Calculated properties

Compound; Symmetry; System; experimental value; Functional; Remark; Result
La3Sc2N5; C2/m; +1.5% biaxial strain in the (001) plane; -; DFT (PBEsol); -; "maximum distance from Sc to its first-shell neighbors 2.626 Å; out-of-plane strain normal to (001) -0.974 %"
WVN2; Imm2, #44; uniaxial strain ∥ [100]: -3%, transverse dimensions constant; -; r²SCAN+rVV10; -; "electronic density of states near the Fermi level (within about 0.2 eV) 0.475 states/eV per atom; average Fermi velocity 4.339 10⁵ m/s"
Cs2KInI6; Fm-3m; -1.2% biaxial strain in the (001) plane; -; HSE06@PBE; -; calculated minimum vertical band gap 2.144 eV
rock-salt CrN; Fm-3m; -; volume 8.92 Å³/atom (diffraction); PET-OMat-S (machine-learned potential); not the ground state; volume per atom 9 Å³ per atom
SnAsSe; -; atomically thin sheet, using the GeAsSe cell parameters; -; HSE06@PBE; -; calculated minimum vertical band gap 2.337 eV
Bi3SbSe6; R3m, #160; -; -; HSEsol; -; calculated minimum vertical band gap 0.354 eV
WReSSe3; -; sheet, +3% biaxial strain in its plane; -; MACE-MPA-0 (machine-learned potential); -; "strain energy per atom 28.88 meV per atom; mean normal membrane stress (tension positive) 4.516 N/m"
FeMnLi2O4; P2, #3; -; -; PET-OMat-S (machine-learned potential); -; volume per atom 9 Å³ per atom
VTi2ZrSi4; Pmmm, #47; at 3 gigapascals; -; PET-OMAD-S (machine-learned potential); -; volume per atom 14 Å³ per atom
CuIrTi2; P21/m, #11; -; -; DFT-LDA; -; frequency of the lowest Γ-point optical mode (negative values denote imaginary frequencies) 73.87 cm-1
Zn2PH; P-6m2, #187; -; -; r2SCAN meta-GGA; -; formation enthalpy 0.1 eV/atom
YBa2NbO6; P4/mmm; -; YBa2NbO6 (Fm-3m): band gap 3.8 eV (powder, diffuse reflectance); r2SCAN meta-GGA; -; calculated minimum vertical band gap 0.519 eV
SnHfS4; P-3m1, #164; under biaxial strain of +1.6% in the (0001) plane; -; GW (G0W0 from PBE); -; calculated minimum vertical band gap 2.572 eV
ordered Mg0.5Cd0.5Al2O4; F-43m, #216; -; -; PBEsol+D3(BJ); -; calculated band gap 3.4 eV
CsCl-type thallium(I) bromide; -; -; volume 31.52 Å³/atom (diffraction); PBE+SOC; -; volume per atom 33 Å³ per atom
Pt3Co3Fe2; P-4m2, #115; -; -; PET-OMat-S (machine-learned potential); -; frequency of the lowest Γ-point optical mode (negative values denote imaginary frequencies) 94.35 cm-1
CsW2Se6; Fd-3m; -; -; DFT (PBE); -; volume per atom 32 Å³ per atom
h-boron nitride; -; -; BN (hexagonal (layered), P63/mmc): smallest direct gap 6.42 eV (film, 300 K, photocurrent excitation spectroscopy); HSE06 hybrid DFT; -; calculated minimum vertical band gap 4.864 eV
CuAu-type InMg; -; under biaxial strain of +1% in the (110) plane; -; AM05; -; frequency of the lowest Γ-point optical mode (negative values denote imaginary frequencies) 135.8 cm-1
Zr2HfCN2; P-3m1, #164; using the HfNb2CN2 cell parameters; -; DFT (PBEsol); -; ρλ along the c-axis 9.521 10⁻¹⁶ Ω m²
GeSi2N4; P21/m, #11; under biaxial strain of +1.6% in the (001) plane; -; GFN1-xTB (tight binding); -; CBM effective mass 1.09 m_e
RhCu2Al3; Fmm2; -; -; DFT (PBEsol); -; electronic density of states near the Fermi level (within about 0.2 eV) 0.298 states/eV per atom
C1b SnPtMn; -; -; ordered moment 3.52 μB (cubic half-Heusler, for Mn, 2 K, powder neutron diffraction); DFT-LDA; -; "electronic density of states near the Fermi level (within about 0.2 eV) 0.675 states/eV per atom; average Fermi velocity 4.797 10⁵ m/s; spin polarization near the Fermi level -22.66 %; max. atomic spin moment ms 3.570 μ_B"
Zn2SeTe; P3m1; -2.4% uniaxial strain along [0001]; -; DFT (PBE); -; "hole conductivity effective mass (directional harmonic mean) 0.244 m_e; strain energy per atom 4.352 meV per atom; longitudinal stress in uniaxial tension (+) or compression (−) -2.104 GPa"